Measurements on SiC (2H wurtzite, P63mc) at ambient pressure find a density of 3.2 g/cm³ (single crystal, X-ray density, X-ray diffraction). According to r2SCAN meta-GGA, carborundum (SiC) (Imm2) (under an applied pressure of 2 GPa) has a lattice constant a of 3.059 Å, a lattice constant b of 5.621 Å, a lattice constant c of 5.198 Å, a density of 2.981 g/cm³, a mean distance to the nearest neighbour of 1.747 Å and a shortest distance from C to its first shell of neighbours of 1.622 Å.

According to r2SCAN+D3(BJ), V2MoTe6 (C2/m) (under uniaxial strain of -1.5% in the [010] direction) has a lattice constant a of 17.22 Å, a lattice constant b of 3.497 Å, a lattice constant c of 8.022 Å, a density of 7.159 g/cm³, a mean distance to the nearest neighbour of 2.619 Å and a shortest distance from Te to its first shell of neighbours of 2.543 Å.

According to r2SCAN meta-GGA, Ta3W (P2/m) has a lattice constant a of 2.842 Å, a lattice constant b of 4.604 Å, a lattice constant c of 5.406 Å, a density of 17.34 g/cm³, a mean distance to the nearest neighbour of 2.805 Å and a β of the conventional cell of 100.3 °.

At the r2SCAN meta-GGA level, TaIrCu4 (F-43m) shows a lattice constant a of 6.704 Å, a density of 13.83 g/cm³ and a mean distance to the nearest neighbour of 2.502 Å.

At the r2SCAN meta-GGA level, CaPb2SnTe4 (P4/mmm) (under biaxial strain of -1.2% in the (001) plane) shows a lattice constant a of 4.511 Å, a lattice constant c of 13.02 Å, a density of 6.790 g/cm³, a mean distance to the nearest neighbour of 3.190 Å, a shortest distance from Ca to its first shell of neighbours of 3.190 Å and a longest distance from Ca to its first shell of neighbours of 3.263 Å.

Experiment gives unstrained AuCu (P4/mmm) a = 2.8, c = 3.67 Å (diffraction). At the r2SCAN meta-GGA level, L10 AuCu (P4/mmm) (-0.8% uniaxial strain along [001]) (remark: doubtful: the k-mesh, or the interpolation on it, may be too coarse) shows a lattice constant a of 2.817 Å, a lattice constant c of 3.658 Å, a longest distance from Cu to its first shell of neighbours of 2.817 Å and a mean transverse strain of 0.325 %.

According to HSE06 hybrid DFT, Na2PbGeSe4 (Cm) (under biaxial strain of +1.5% in the (010) plane) has a lattice constant a of 7.718 Å, a lattice constant b of 10.15 Å, a lattice constant c of 6.358 Å, a density of 5.149 g/cm³, a mean distance to the nearest neighbour of 2.583 Å and a shortest distance from Ge to its first shell of neighbours of 2.356 Å.

As measured, K2CdSnS4 (monoclinic) at ambient pressure has a density of 3.209 g/cm³ (calculated from lattice parameters, X-ray). At the r2SCAN meta-GGA level, K2CdSnS4 (I-4) (at 1 GPa) shows a lattice constant a of 7.286 Å, a lattice constant c of 8.331 Å, a density of 3.286 g/cm³, a mean distance to the nearest neighbour of 2.606 Å, a shortest distance from Cd to its first shell of neighbours of 2.525 Å and a longest distance from Cd to its first shell of neighbours of 2.525 Å.

Measurements on TiPtSi (Pnma) find a = 6.336, b = 3.802, c = 7.337 Å (powder XRD, on the paper's own axes). According to GGA-PBEsol, TiPtSi (Pnma) has a lattice constant a of 6.302 Å, a lattice constant b of 3.779 Å, a lattice constant c of 7.327 Å, a density of 10.32 g/cm³ and a mean distance to the nearest neighbour of 2.463 Å.

At the r2SCAN meta-GGA level, Pb3Cd2SeTe4 (R-3m) shows a lattice constant a of 4.446 Å, a lattice constant c of 54.24 Å, a density of 7.702 g/cm³ and a mean distance to the nearest neighbour of 3.088 Å.

At the HSE06 hybrid DFT level, BiGaO3 (Cm) shows a lattice constant a of 5.265 Å, a lattice constant b of 5.232 Å, a lattice constant c of 4.789 Å, a density of 8.239 g/cm³, a mean distance to the nearest neighbour of 1.946 Å and a mean distance from Ga to its 5 nearest neighbours of 1.940 Å.

According to r2SCAN meta-GGA, ScMoCr4 (F-43m) has a lattice constant a of 6.890 Å, a density of 7.084 g/cm³ and a mean distance to the nearest neighbour of 2.572 Å.